When hematite (ferric oxide) is calculated with DFT-PBE (remark: doubtful: the run may have ended in a false, metastable or unconverged electronic or spin state), the maximum spin magnetic moment on a single atom is 3.574 Bohr magnetons. In experiments on it, the ordered moment is 5 μB (α, corundum, for Fe).

When α-tin (ε_biax = -0.75% in the (001) plane) is calculated with DFT (r2SCAN), the mean atomic volume is 35 Å3/atom. When unstrained Sn (Fd-3m) is measured, the volume is 34.19 Å³/atom (diffraction).